Calculated properties

EuPd3, (111) film, about 7 Å thick, with Sc for the outermost Eu by HSE03 => calculated band gap 0.00 eV
HfZrAuAg (P4mm), (110) surface, 4.9 Å film by SCAN+rVV10 => density of states within about 0.2 eV of the Fermi level 0.934 states/eV per atom
HfTi5N6 (P4/mmm), O substituting for N (site 3 of 4), 1 in 24 by r²SCAN => lattice constant a 3.041 Å, lattice constant c 12.90 Å, mean distance from the doped site to its 6 nearest neighbours 2.233 Å, change in volume per atom 0.209 %
AlCu3Ag4 (P3m1, no. 156), Ga dopant on an Al site (Ga_{Al}), 1 in 4 by r²SCAN => substitution energy 0.15 eV
MoWTa, (100) film, about 13 Å thick, with Co for the outermost Mo by PBEsol => work function 4.01 eV
GaCd2AgS4 (I-42m, no. 121), (100) slab, 14.4 Å film by r²SCAN => calculated smallest direct gap 1.623 eV [experiment: bulk GaCd2AgS4 (Pmn21): band gap 2.15 eV (300 K)]
Al5Rh4Nb (P4/mmm, no. 123), (110) slab, 6.3 Å film by HSE06 => calculated band gap 0.00 eV
α-MoMnO4, Al dopant on a Mn site (Al_{Mn}) (site 2 of 2), 25% Al by DD-r2SCANH (remark: not the ground state) => calculated gap between filled and empty levels 1.763 eV, net spin moment of the cell 16 μB, largest spin moment on one atom 4.319 μB